Compound, Symmetry, Case, Theory, Remark, Result, expt.
TiSn7O16, Immm, -, r2SCAN meta-GGA, -, V/N 11.9 Å^3/atom, -
calcium vanadium oxide (Ca5V3O13), P-6, -, r2SCAN meta-GGA, -, ρ 3.16 g/cm³; formation energy with respect to competing phases -4 meV per atom; cohesive energy E_c 5.95 eV/atom, -
strontium silver zirconium oxide (Sr23AgZr4O32), Cmmm, -, PBE0, the magnetic order is undecided, net magnetization 0.02 μB/atom, -
lanthanum cobalt phosphide (LaCo2P4), I4/mmm, -, GGA-PBEsol, -, net magnetization 0.00 μB/atom, -
calcium tin nitride (CaSn2N2), R-3m, -, HSE06 hybrid DFT, -, calculated min. direct gap 1.92 eV; calculated E_g (with SOC) 1.87 eV, -
GdIn16VAs6Se36, P1, -, r²SCAN+rVV10, -, bulk modulus 27 GPa, -
BaPbS4, I4, -, r²SCANh, -, calculated E_g 2.05 eV, -
Rb3V5O14, P31m, -, r2SCAN meta-GGA, -, V/N 15.8 Å^3/atom, "volume = 15.76 Å³/atom (296 K, diffraction)"
TlLaGe2O6, C2/c, -, r2SCAN meta-GGA, with most of the surface rearranged, surface energy weighted by Wulff facet area fractions 0.54 J m-2; dominant facet family's share of the equilibrium crystal shape (ECS) area 55 %; ECS flatness 1.51; degree of elongation of the equilibrium particle shape 1.08; sphericity of the equilibrium crystal shape 0.86; ΔE_f (5 nm particle) -2.099 eV/atom, -
SiC, Aem2, -, r2SCAN meta-GGA, -, "electron effective mass for density of states calculations 0.41 mₑ; m*_DOS,h 1.53 mₑ; minimum CB to CB+1 separation ΔE_min around the CBM 0.50 eV; electron effective mass in the lightest direction 0.27 mₑ; m*_e along the heaviest axis 0.69 mₑ; magnitude of the exchange splitting of the conduction band edge 0.00 eV", SiC (phase not stated): electron mass = 0.6 m_e (mean value)
ThGeS4, I4_1/a, (101) slab, the study of adsorption in HSE06 (starting from r²SCAN+rVV10's structures), -, CO adsorption energy (HSE06) -0.51 eV, -
scandium cobalt silicide (Sc3Co2Si3), Cmcm, "(010) slab, slab: large", "learned potential, on a structure that it relaxed and DFT didn't", -, "ML-potential ΔE_ads(H2O) on the ML-relaxed, not DFT-relaxed, structure -0.96 eV; ML-potential ΔE_ads(NH3) on the ML-relaxed, not DFT-relaxed, structure -1.17 eV; H2O adsorption energy minus NH3 adsorption energy from a machine learning potential on its own optimised structure without DFT reoptimisation 0.21 eV", -
praseodymium nickel rhodium arsenide (PrNiRhAs2), P4/nmm, (102) slab, r2SCAN meta-GGA, -, E_vac − E_F 3.95 eV, -
radium mercury antimonide (Ra21Hg14Sb4), Fmmm, -, r²SCAN+rVV10, -, net magnetization 0.00 μB/atom, -
calcium cadmium oxide (Ca13Cd4O17), P4/mmm, -, HSE06 hybrid DFT, -, calculated E_g 2.66 eV, -
Nb10S18F3, P3m1, -, r²SCAN+rVV10, the magnetic order is undecided, maximum on-site magnetic moment 0.29 Bohr magnetons; spontaneous magnetization 0.02 T; Fermi-level spin polarization magnitude 54 %, -
La-Ni-Ru-Cu compound La8Ni2RuCu, Pm, -, r²SCAN+rVV10, -, net magnetization 0.00 μB/atom, -
Sr3Ca4Zn8Os(CO3)16, R-3, -, HSE06 hybrid DFT, -, calculated E_g 2.97 eV, -
lithium lutetium yttrium oxide (Li2LuYO4), I-4m2, -, PBE0, -, calculated E_g 6.53 eV, -
titanium vanadium oxide (TiVO4), Pmma, -, r²SCAN+rVV10, -, formation energy per atom -2.99 eV/atom, -
scandium hafnium platinum germanide (ScHf6Pt7Ge7), Imm2, -, r2SCAN meta-GGA, -, formation energy per atom -1.06 eV/atom, -
Be3(PO4)2, R3, -, HSE06 hybrid DFT, -, calculated E_g 8.16 eV, -
A-type Dy2O3, -, -, r2SCAN meta-GGA, -, bulk modulus 158 GPa, "Dy2O3 (Mn2O3 type, Ia-3): bulk modulus = 150.62 GPa (polycrystal, 298 K, adiabatic, resonance)"
titanium molybdenum carbide (TiMoC2), R3m, (01-15) slab, r2SCAN meta-GGA, -, specific surface energy 2.85 J m-2, -
ZnInAlTiN4, Pc, -, r2SCAN meta-GGA, -, net magnetization 0.00 μB/atom, -
NiZn, Cmcm, -, r2SCAN meta-GGA, -, V/N 11.9 Å^3/atom, NiZn (Pm-3m): volume = 12.30 Å³/atom (diffraction)
lithium vanadium oxide (Li4V2O7), P2_12_12_1, -, r2SCAN meta-GGA, -, modulus of rigidity 21 GPa; Young modulus 56 GPa, -
calcium magnesium tin sulfide (CaMgSnS4), Pmc2_1, -, HSE06 hybrid DFT, -, calculated min. direct gap 2.27 eV, -
rutile HfO2, P42/mnm, interstitial He, r2SCAN meta-GGA, -, difference in total cell magnetic moment (with minus without one interstitial He atom) 0.00 Bohr magnetons, -
HfNF, Pmmn, -, HSE06 hybrid DFT, -, calculated min. direct gap 3.47 eV; calculated E_g (with SOC) 3.48 eV, -
HfSn3O8, P2/c, -, r2SCAN meta-GGA, -, ρ 7.66 g/cm³; formation energy with respect to competing phases 22 meV per atom; cohesive energy E_c 5.57 eV/atom, -
Sc-Nb-Fe-Al compound ScNbFeAl3, P-3m1, (10-10) slab, r2SCAN meta-GGA, -, specific surface energy 1.66 J m-2, -